## rock-salt cerium monosulfide
revTPSS results
atomic volume: 22.6 Å³ per atom
measured: volume 24.11 Å³/atom (diffraction)

## YbTe (ytterbium monotelluride) (space group Fm-3m, #225)
MS2 results
atomic volume: 29.5 Å³ per atom
measured: volume 32.25 Å³/atom (diffraction)

## SiS2-type beryllium dichloride
r²SCAN+rVV10 results
atomic volume: 21.7 Å³ per atom
measured: volume 22.58 Å³/atom (diffraction)

## Li2GeO3 (lithium metagermanate) (space group Cmc2_1, #36)
BEEF-vdW results
atomic volume: 11.1 Å³ per atom
measured: volume 10.66 Å³/atom (diffraction)

## Ga4Mn (space group Im-3m, #229)
HSE06 results
atomic volume: 18.1 Å³ per atom

## skutterudite iridium triantimonide
r²SCAN results
atomic volume: 25.4 Å³ per atom
measured: volume 24.73 Å³/atom (diffraction)

## NaSb (space group P21/c)
r²SCAN-L results
atomic volume: 29.0 Å³ per atom
measured: volume 29.80 Å³/atom (diffraction)

## inverse Heusler GaCoFe2
PET-OMATPES (a learned potential that was trained on r²SCAN), at its own relaxed structure and not DFT's results
atomic volume: 11.7 Å³ per atom
measured: GaCoFe2 (Fm-3m): volume 11.99 Å³/atom (diffraction)